DFT results

crystal; space group; case; functional; remark; result; measured
Hf5Sb4; P63/mcm; -; DFT-r2SCAN; -; "mass density 11.77 g cm⁻³; mean nearest-neighbour (NN) spacing 2.888 Å; length of lattice vector a 8.739 Å; unit cell dimension c 5.885 Å; average distance from the Sb site to its first coordination shell 3.014 Å"; -
tetragonal GaGeRh2Y; P4/nmm; -; LDA (VWN); -; electronic DOS in a window of about ±0.2 eV centered on the Fermi energy 0.627 states/eV per atom; -
tetragonal tungsten trioxide; P4/nmm; -; DFT-PBEsol; -; volume 13.9 Å³/atom; volume = 13.83 Å³/atom (diffraction)
cubic CaNaP; F-43m; -; DFT (LDA); -; electron effective mass m* 0.69 m_e; -
Mo4Al; I4/m; -; DFT-r2SCAN; -; "electronic DOS in a window of about ±0.2 eV centered on the Fermi energy 0.530 states/eV per atom; G_VRH 115.1 GPa; polycrystalline Young's modulus (Hill) 296.3 GPa; elastic tensor component C11 383.0 GPa; elastic tensor component C12 143.7 GPa; elastic tensor component C13 163.0 GPa"; -
rhombohedral Bi2FeO6Ru; R-3m; -; MACE-MPA-0 (machine-learned potential); -; volume 13.5 Å³/atom; -
orthorhombic SSc4Se2Si; Pmmm; -; HISS+SOC; -; calculated VBM–CBM gap 0.00 eV; -
monoclinic BrH3LiN; P21; -; MACE-MPA-0+D3(BJ) (machine-learned potential); -; compression modulus 18 GPa; -
orthorhombic silver dicyanamide (AgC2N3); Cmcm; under uniaxial strain of +2% in the [001] direction; DFT-HSE06; -; calculated direct band gap 4.421 eV; -
CoPt2In3; P-3m1; -; HSEsol; -; "electronic DOS in a window of about ±0.2 eV centered on the Fermi energy 0.232 states/eV per atom; spin polarization P close to the Fermi level -6.72 %; maximum site-projected spin moment 1.909 Bohr magnetons"; -
tetragonal Ag2Ge2U; I4/mmm; -; DFT-r2SCAN; -; net magnetic moment μ 0.58 μ_B/atom; -
cubic BPd3Yb; Pm-3m; -; EV93; 4f levels left out; calculated VBM–CBM gap 0.00 eV; -